{"formula": "Al5Co2MnNi2", "sg": "#123", "xc": "MACE-MPA-0 (machine-learned potential)", "volume [A^3/atom]": 12.0}
{"formula": "Mg2AuIn", "sg": "Pmm2", "case": "+2% biaxial strain in the (010) plane", "xc": "PBE", "volume [A^3/atom]": 21.7}
{"formula": "CoFe", "sg": "#227", "xc": "PBEsol", "volume [A^3/atom]": 10.6, "experiment": "CoFe (Pm-3m): volume 11.66 Å³/atom (diffraction)"}
{"formula": "NbW3S7Se", "sg": "Pm", "case": "+2% biaxial strain in the (001) plane", "xc": "PBE+D3(BJ)", "volume [A^3/atom]": 18.5}
{"formula": "CsCl-type NiAl", "xc": "PBEsol", "volume [A^3/atom]": 11.8, "experiment": "volume 11.96 Å³/atom (diffraction)"}
{"formula": "GeSi2O6", "sg": "#21", "case": "-1% equibiaxial strain in (100)", "xc": "PET-OMat-S (machine-learned potential)", "volume [A^3/atom]": 14.7}
{"formula": "L12 Ni3Fe", "xc": "SevenNet-0 (machine-learned potential)", "volume [A^3/atom]": 11.0, "experiment": "volume 11.14 Å³/atom (diffraction)"}
{"formula": "InGaTe2", "sg": "#23", "xc": "PBEsol", "volume [A^3/atom]": 28.4}
{"formula": "Ni4AuCuSn2", "sg": "R-3m", "case": "-0.75% uniaxial strain along [11-20]", "xc": "PET-OMat-S (machine-learned potential)", "volume [A^3/atom]": 14.1}
{"formula": "Sc6GaN7", "sg": "Immm", "case": "-0.5% biaxial strain in the (001) plane", "xc": "SevenNet-l3i5 (machine-learned potential)", "volume [A^3/atom]": 11.2}
{"formula": "LaScO3", "sg": "#156", "case": "P = 6 GPa", "xc": "PBEsol", "volume [A^3/atom]": 13.0, "experiment": "LaScO3 (Pnma) at ambient pressure: volume 13.31 Å³/atom (diffraction)"}
{"formula": "Ru7Ag3", "sg": "#187", "xc": "PBEsol", "volume [A^3/atom]": 14.3}